Calculated properties

Ti2Zr2N (P4/mmm) / HSE12 / calculated band gap 0.00 eV
BeZnS2 (Pmn21) / HSE06 hybrid DFT / calculated band gap 3.91 eV
SrGeS2 (R-3m) / DSH / calculated band gap 2.46 eV
gadolinium nickel borocarbide (I4/mmm) / HSE06 hybrid DFT / calculated band gap 0.00 eV
Zr2SSe2Te (Pm), uniaxial strain ∥ [001]: +2.4%, transverse dimensions constant / rVV10 / calculated band gap 0.00 eV
ZrTe (P4/nmm), -2.4% biaxial strain in the (001) plane / HISS / calculated band gap 0.00 eV
HfV3Ru4 (P4/mmm) / AM05 / calculated band gap 0.00 eV
In2S3 (R-3c), +0.5% biaxial strain in the (10-10) plane / r2SCAN+D4 / calculated band gap 1.04 eV [observed: unstrained In2S3 (beta, tetragonal, I41/amd): band gap = 2.0 eV (single crystal, optical absorption)]
Ca4Te3O (Pm-3m) / SOGGA / calculated band gap 1.26 eV
HfAuAl (F-43m), biaxial ε_∥ = +0.5%, (001) plane / DFT (PBEsol) / calculated band gap 0.60 eV
In2AlGaSe6 (P1) / r2SCAN meta-GGA / calculated band gap 1.50 eV
Ti3NiPd2Ge3 (Amm2), +3% uniaxial strain along [100] / HSE06 hybrid DFT / calculated band gap 0.00 eV
Sr2P2O7 (C2/m), +1.12% shear strain between [001] and [010] / DSH / calculated band gap 9.28 eV
wurtz-stannite CdCu2SiS4, in the unit cell of MnCu2SiS4 / DFT (PBEsol) / calculated band gap 1.28 eV [observed: unstrained CdCu2SiS4 (orthorhombic, Pmn21): band gap = 2.45 eV]
Pb7Sn3 (C2/m) / r2SCAN meta-GGA / calculated band gap 0.00 eV
Cu2SiS3 (Cmc21), +2.25% (010) biaxial strain, out-of-plane dimension fixed / DFT-LDA / calculated band gap 0.95 eV [observed: unstrained Cu2SiS3 (Cc): band gap = 2.56 eV (powder)]
Sn3GeO4 (P1) / HSE06 hybrid DFT / calculated band gap 2.31 eV
Ba2SrW2O9 (R-3m) / DFT-LDA / calculated band gap 2.63 eV
BeCdSi2As4 (I-4), uniaxial [001] strain of -0.75% / HSE06 hybrid DFT / calculated band gap 1.81 eV
AgP2 (P21/c), -1% biaxial strain in the (100) plane / rev-vdW-DF2 / calculated band gap 0.51 eV
wurtzite indium(III) antimonide (P63mc) / TM (remark: doubtful: the gap is so narrow that the bands may be crossed or inverted) / calculated band gap 0.10 eV [observed: InSb (zincblende, F-43m): band gap = 0.18 eV (298 K)]
aluminum orthovanadate (F-43m), biaxial ε_∥ = +2%, (001) plane / HSE06 hybrid DFT / calculated band gap 4.93 eV
strontium sulphate (I41/amd) / AM05 / calculated band gap 5.74 eV
Cs2NaRhI4Br2 (C2/m), in the unit cell of Rb2NaRhI4Br2 / DFT-LDA / calculated band gap 1.11 eV
Cd6S5Te (P3m1) / DFT-LDA / calculated band gap 0.00 eV
AgGa2SbTe2 (I-4m2), in the unit cell of AgGa2AsTe2 / HSE06 hybrid DFT / calculated band gap 0.72 eV
TlScF6 (R-3) / MN15-L / calculated band gap 4.80 eV
aluminum orthophosphate (P21) / HSE06 hybrid DFT / calculated band gap 7.33 eV [observed: AlPO4 (phase not stated): optical gap = 8.1 eV]
SrMgO2 (P4/nmm), on the lattice of BaMgO2 / r2SCAN+rVV10 / calculated band gap 3.31 eV
FeCo3Mn4 (Im-3m) / DFT (PBEsol) / calculated band gap 0.00 eV
B2NP (Pmc21) / DFT (PBEsol) / calculated band gap 0.71 eV
CsRbGaInO4 (P2/m) / DFT (PBEsol) / calculated band gap 2.13 eV